At the DD-PBE0 level, cubic Rb2SCl6 [Fm-3m] shows a computed band gap of 3.79 eV.

According to r2SCAN meta-GGA, tetragonal Sc4HfTiIn6 [I4/mmm] (biaxial ε_∥ = +1.5%, (001) plane) has a volume of 21.9 Å³ per atom.

According to DFT (PBEsol), chalcopyrite CuGaSe2 [I-42d] (at 2 GPa) has a volume of 20.9 Å³ per atom. Measurements on CuGaSe2 (I-42d) at ambient pressure find a volume of 21.76 Å³/atom (293 K, diffraction).

According to rVV10, trigonal Mo3SnS7Se [P3m1] has a lowest optical phonon at the zone centre (negative if imaginary) of 13.01 cm⁻¹.

According to PBEsol+SOC, cubic RhNi7 [Fm-3m] has a magnetic moment of 0.65 μB per atom.

According to DFT (PBEsol), monoclinic SrCoS2O8 [C2/m] has a bulk modulus of 58 GPa.

According to SCAN+rVV10, TiCuAg [I4mm] has a magnetic moment of 0.20 μB per atom.

At the DFT (PBEsol) level, rhombohedral Pb5C2Ge3 [R3m] (P = 4 GPa) shows a lowest optical phonon at the zone centre (negative if imaginary) of 18.35 cm⁻¹.

At the TM level, hexagonal AlCu [P6/mmm] (+2.4% [1-100] uniaxial strain) shows a volume of 14.8 Å³ per atom. As measured, unstrained AlCu (C2/m) has a volume of 14.03 Å³/atom (diffraction).

At the DFT (PBEsol) level, rhombohedral KAgF2 [R-3m] (remark: without LO-TO splitting) shows a highest zone-center phonon of 482 cm⁻¹.

At the r2SCAN+rVV10+SOC level, orthorhombic La2Zn2Sn [Immm] shows a density of states within about 0.2 eV of the Fermi level of 0.916 states/eV per atom.

According to HSE06 hybrid DFT, monoclinic RbHSe (rubidium hydroselenide) [P21/m] has a mean distance from the Rb site to its 10 nearest neighbours of 3.500 Å.

According to r2SCAN+D3(BJ), Ga2GeSe [I-42d] (remark: doubtful) has a static dielectric constant of 15.4.

According to AM05, tetragonal MnZn2CoSe4 [P-42m] has a computed band gap of 0.00 eV.

According to DFT-LDA, trigonal Mo2N (dimolybdenum nitride) [P-31m] (cell parameters taken from Ta2N) has a density of states within about 0.2 eV of the Fermi level of 0.667 states/eV per atom.

According to r2SCAN meta-GGA, tetragonal LuTi2Ga4 [I4/mmm] (+3.6% [001] uniaxial strain) has a density of states within about 0.2 eV of the Fermi level of 0.764 states/eV per atom, an energy relative to the unstrained cell of 9.680 meV/atom and a uniaxial stress, positive in tension of 4.883 GPa.